At the DFT (PBEsol) level, the (100) surface of La3Sc (Imm2) (9.0 Å film) shows a work function φ of 2.89 eV. According to DFT (PBEsol), a neutral Ni-on-Cu antisite in Ag3CuNi2Sn2 (Amm2) (32-atom cell) has an electronic density of states near the Fermi level (within about 0.4 eV) of 0.484 states/eV per atom. At the DFT-LDA level, the (10-10) surface of hcp La (P63/mmc) (12.7 Å film) (remark: doubtful: it includes the strain energy of another functional's geometry) shows a surface energy per unit area of 0.90 J m-2. According to rSCAN, molybdenum incorporated on the titanium sublattice in TiNbRu$_2$ (#225) (Mo doping level: 25%) (remark: doubtful) has an electronic density of states near the Fermi level (within about 0.4 eV) of 0.998 states/eV per atom. According to MACE-MPA-0 (machine-learned potential), GeSi$_2$C$_2$Sn (#156) has a V/N of 15.8 A^3/atom. At the DFT-LDA level, TaNb$_2$CN$_2$ (#5) (+2.4% biaxial strain in the (100) plane, indexed on the ordered cell) shows an a of 6.315 Å, a b of 5.227 Å and a cell parameter along the c axis of 4.193 Å. At the HSE06@PBE level, a sheet of BN (Fmm2) (3 layers) shows an ionization energy of 6.51 eV. According to CHGNet 0.3.0+D3(BJ) (machine-learned potential), ZrWO$_5$ (#9) has a V/N of 12.7 A^3/atom. At the DFT-LDA level, a 2D sheet of 2H-lanthanum(II) bromide (#194) (1 layer thick) shows a cleaving energy of 0.15 J m-2. According to DFT (PBEsol), the (001) Hf$_2$N$_2$O surface (#15) (7.2 Å thick layer) has a calculated bandgap of 3.03 eV. According to DFT (PBE), a 2D sheet of Al$_2$TeSe (remark: doubtful) has a CBM depth below vacuum of 3.80 eV. At the DFT-LDA level, a neutral S vacancy in anhydrite (CaSO4) (Cmcm) (36-atom cell) shows a total spin magnetic moment of the cell of 6 μB and a maximum site-projected spin moment of 1.429 μB. At the DFT (PBEsol) level, manganese incorporated on the cobalt sublattice in FeCoNi (#107) (1 out of 9) shows an a of 2.453 Å, a cell parameter along the c axis of 10.73 Å, a doped-site bond distance d$_{avg}$, averaged over the 12 nearest neighbours of 2.497 Å and a ΔV$_{atom}$/V$_{atom}$ of 0.855 %. According to DFT-LDA, the (0001) RhRu$_2$ surface (#164) (13.2 Å thick layer) has a surface energy per unit area of 3.55 J m-2. According to DFT (PBEsol), tetragonal lead tungsten oxide has an orientationally averaged effective hole mass (harmonic average) of 1.395 m_e. At the DFT (PBEsol) level, L11 PtAg (R-3m) shows an a of 2.776 Å, a cell parameter along the c axis of 14.03 Å, a density ρ of 16.12 g/cm^3, a mean NN distance of 2.776 Å and a shortest interatomic contact of 2.776 Å. According to DFT (PBEsol), carbon incorporated on the nitrogen sublattice (site 2 of 3) in Ga$_4$Al$_2$N$_3$P$_3$ (#8) (C doping level: 16.7%) has an a of 13.05 Å, a b of 3.417 Å, a cell parameter along the c axis of 8.474 Å, a doped-site bond distance d$_{avg}$, averaged over the 4 nearest neighbours of 2.015 Å and a ΔV$_{atom}$/V$_{atom}$ of -0.014 %. At the optB88-vdW level, Hf4Ta2In5 (C2/c) shows a calculated bandgap of 0.00 eV. According to vdW-DF-cx, FeIrAl$_2$ (#225) has a net magnetization of 0.05 Bohr magnetons per atom. Experimentally, GeSe (orthorhombic layered, Pnma) has an ionisation energy of 5.48 eV (XPS). At the rev-vdW-DF2 level, a 2D sheet of alpha-germanium(II) selenide (#62) (2 ML) shows an ionization energy of 4.73 eV. At the DFT-LDA level, Hf$_4$C$_2$N (#22) (remark: doubtful: it includes the strain energy of another functional's geometry) shows a ΔE$_{mix}$ vs. I4/mmm Hf$_4$N$_3$ and I4/mmm Hf$_4$C$_3$ of -21.09 meV per atom. According to PET-OMat-S (machine-learned potential), magnesium incorporated on the copper sublattice in AgCuS (copper silver sulfide) (#62) (1 out of 8) has a substitutional energy of -1.02 eV. According to DFT-LDA, TaVN$_2$ (#156) has a V/N of 11.4 A^3/atom. According to MACE-MPA-0 (machine-learned potential), the (100) Sr$_2$HfTiO$_6$ surface (#87) (11.3 Å thick layer) has a surface energy per unit area of 1.02 J m-2. According to DFT (PBE), cadmium incorporated on the gallium sublattice in GaAl$_3$O$_6$ (#148) (1 out of 4) has a substitutional energy of 4.42 eV. According to HSE06@PBE, GaTeCl (#58) has a calculated direct gap E$_g$,dir of 2.917 eV. According to DFT (r2SCAN), a neutral Sc vacancy in ScAlN2 (P3m1) (36-atom cell) has a total spin magnetic moment of the cell of 3 μB and a maximum site-projected spin moment of 0.537 μB. According to PET-OMat-S (machine-learned potential), SiGe$_3$S$_8$ (#5) has a ΔH$_f$ of -0.35 eV/atom. At the DFT (PBEsol) level, a neutral Hf vacancy (site 1 of 2) in GeHf3O8 (P-4m2) (24-atom cell) shows an average outward breathing displacement of the defect's nearest neighbours of -0.104 Å and a maximum host-atom displacement Δr$_{max}$ of 0.208 Å. At the DFT (PBE) level, the (110) Heusler Ni$_2$MnSn surface (#225) (6.4 Å thick layer) shows an electronic density of states near the Fermi level (within about 0.2 eV) of 0.592 states/eV per atom, a spin polarization near the Fermi level of -18.68 % and a maximum site-projected spin moment of 3.737 μB. At the DFT (PBE) level, the (010) m-zirconium(IV) oxide surface (5.2 Å thick layer) shows an ionization energy of 3.88 eV. According to r2SCAN+rVV10, C15 HfW$_2$ (#227) has an electronic density of states near the Fermi level (within about 0.4 eV) of 0.411 states/eV per atom.